DFT results

When Pt<sub>2</sub>Ni<sub>3</sub>Al<sub>5</sub> (P2/m, #10) is calculated with PET-OMat-S (machine-learned potential), the volume is 13.1 Å³/atom.
We ran GFN1-xTB (tight binding) on tungsten diselenide (WSe<sub>2</sub>) (P-6m2, #187) (at a pressure of 2 GPa) and found that its hole mass (harmonic mean over directions) is 0.792 m_e. Experimentally, WSe2 (1H monolayer, P63/mmc) has a hole mass of 0.4 m_e (monolayer, doped, scanning SET compressibility).
We ran PET-OMat-S (machine-learned potential) on Sr<sub>2</sub>CuGa (R3m, #160) and found that its energy of formation is -0.25 eV/atom.
We ran PET-OMat-S (machine-learned potential) on Sr<sub>2</sub>La<sub>2</sub>CoW<sub>2</sub>O<sub>12</sub> (R-3m, #166) (remark: without LO-TO splitting) and found that its top optical phonon is 824 cm-1.
We ran DFT-PBEsol on Sr<sub>2</sub>Hf<sub>2</sub>ZrO<sub>8</sub> (C2/m, #12) and found that its hole mass (harmonic mean over directions) is 2.395 m_e.
We ran PET-OMAD-S (machine-learned potential) on GaAl<sub>4</sub>PAs<sub>4</sub> (Imm2, #44) and found that its energy of formation is -0.43 eV/atom.
When ordered Ba<sub>3</sub>Mg<sub>0.5</sub>Hg<sub>0.5</sub> (I4/mmm, #139) is calculated with DFT-PBEsol, the bulk modulus is 13 GPa.
We ran PET-OMAD-S+D3(BJ) (machine-learned potential) on ordered BaSe<sub>0.8</sub>Te<sub>0.2</sub> (I4/m, #87) (remark: without LO-TO splitting) and found that its top optical phonon is 146 cm-1.
When PtAu<sub>15</sub> (P-6m2, #187) is calculated with hybrid DFT (HSE06) (remark: doubtful: it includes the strain energy of another functional's geometry), the energy of formation is 0.02 eV/atom.
When Sr<sub>4</sub>AuCu<sub>3</sub> (Pmm2, #25) is calculated with PET-OMat-S (machine-learned potential), the energy of formation is -0.26 eV/atom.
We ran LAK on VCoFe (P4/nmm, #129) (remark: doubtful) and found that its energy of formation is -0.05 eV/atom.
We ran LAK on Au<sub>8</sub>In<sub>2</sub>Bi (P-1, #2) (+1.6% biaxial strain parallel to (100)) and found that its density of states within about 0.4 eV of the Fermi level is 0.306 states/eV per atom.
We ran DFT (LDA) on CuZr (Pm-3m, #221) and found that its density of states within about 0.2 eV of the Fermi level is 1.377 states/eV per atom and its mean Fermi velocity is 3.012 10⁵ m/s.
We ran mTASK on TiMnCoGa (F-43m, #216) and found that its computed band gap is 0.00 eV.
We ran r²SCAN+D3(BJ) on LiAuF2 (R-3m) and found that its computed smallest direct gap is 3.079 eV.
We ran HSEsol on In<sub>4</sub>SnTe<sub>4</sub> (Pa-3, #205) and found that its computed smallest direct gap is 1.224 eV and its hole mass (harmonic mean over directions) is 0.257 m_e.